DFT results

With r2SCAN, we obtain for MnIr₃ (space group I4/mmm) a maximum spin moment within an atomic sphere of 3.51 μ_B.
Calculations on Mg₅VI₁₂ (space group C2/m) with r2SCAN+U+rVV10 yield a maximum spin moment within an atomic sphere of 2.69 μ_B.
With r2SCAN+U+rVV10, we obtain for RbPbMnBr₅ (space group C2/c) a maximum spin moment within an atomic sphere of 4.43 μ_B.
Calculations on La₂MnIr₄Ga₃ (space group P4̄m2) with r2SCAN yield a maximum spin moment within an atomic sphere of 3.76 μ_B.
Calculations on FeOCl (space group Pmmn) with r2SCAN+U+rVV10 yield a maximum spin moment within an atomic sphere of 3.89 μ_B.
Calculations on V₁₂MoAu₃ (space group Pmmm) with r2SCAN yield a maximum spin moment within an atomic sphere of 1.20 μ_B.
With r2SCAN+rVV10, we obtain for FeInO (space group P4/mmm) a maximum spin moment within an atomic sphere of 3.34 μ_B.
With r2SCAN, we obtain for Zr₂Fe₂Co₂GaAl (space group P4̄m2) a maximum spin moment within an atomic sphere of 2.22 μ_B, a splitting between spin-up and spin-down bands averaged over the top 1 eV of filled states of 0.090 eV, an avg. spin splitting (CBM to CBM + 1 eV) of 0.070 eV, a max. current spin polarization P_max of 36 % and a stabilization energy of the best altermagnetic state over the best competing magnetic state of 48 meV per magnetic atom.
With r2SCAN+U, we obtain for Tl₃Mg₂NiF₉ (space group P3̄m1) a maximum spin moment within an atomic sphere of 1.77 μ_B.
Calculations on nickel(II) stannate (space group R3c) with r2SCAN+U yield a maximum spin moment within an atomic sphere of 1.68 μ_B, a splitting between spin-up and spin-down bands averaged over the top 1 eV of filled states of 0.028 eV, an avg. spin splitting (CBM to CBM + 1 eV) of 0.00 eV and a stabilization energy of the best altermagnetic state over the best competing magnetic state of 5.3 meV per magnetic atom.
Calculations on nickel metasilicate (space group C2/c) with r2SCAN+U yield a maximum spin moment within an atomic sphere of 1.73 μ_B.
Calculations on Ca₃Y₅ (space group P4/mmm) with r2SCAN yield a maximum spin moment within an atomic sphere of 0.55 μ_B.
With r2SCAN, we obtain for monostrontium ruthenate (space group Cm) a maximum spin moment within an atomic sphere of 0.91 μ_B. As measured, SrRuO3 (Pnma) has an ordered moment of 1.4 μB (for Ru, neutron powder diffraction).
Calculations on Ba₂CoInO₅ (space group P2₁) with r2SCAN+U yield a maximum spin moment within an atomic sphere of 2.70 μ_B and a stabilization energy of the best altermagnetic state over the best competing magnetic state of -72 meV per magnetic atom.
Calculations on BaZnMn₂F₈ (space group P2/m) with r2SCAN+U yield a maximum spin moment within an atomic sphere of 4.22 μ_B.
Calculations on Ti2Bi (space group I4/mmm) with r2SCAN yield a maximum spin moment within an atomic sphere of 1.38 μ_B.
With r2SCAN, we obtain for V₂Pd₅Pt₅ (space group C2/m) a maximum spin moment within an atomic sphere of 1.20 μ_B.
Calculations on Mn₂WGe (space group I4/mmm) with r2SCAN yield a maximum spin moment within an atomic sphere of 3.33 μ_B.
With r2SCAN, we obtain for BaAg(SeO₃)₂ (space group C2/c) a maximum spin moment within an atomic sphere of 0.43 μ_B and a stabilization energy of the best altermagnetic state over the best competing magnetic state of -29 meV per magnetic atom.
With r2SCAN+U, we obtain for NaMnAm₃Ti₃O₁₂ (space group P1) a maximum spin moment within an atomic sphere of 5.40 μ_B.
Calculations on FrFe(SO₄)₂ (space group P3̄) with r2SCAN+U yield a maximum spin moment within an atomic sphere of 4.08 μ_B.
With r2SCAN, we obtain for MnPd2Zn (space group I4/mmm) a maximum spin moment within an atomic sphere of 4.10 μ_B.
Calculations on Zr₆CrSi₂ (space group P6̄2m) with r2SCAN yield a maximum spin moment within an atomic sphere of 2.45 μ_B.
With r2SCAN, we obtain for CoNi₅Al₆ (space group Cmmm) a maximum spin moment within an atomic sphere of 1.19 μ_B.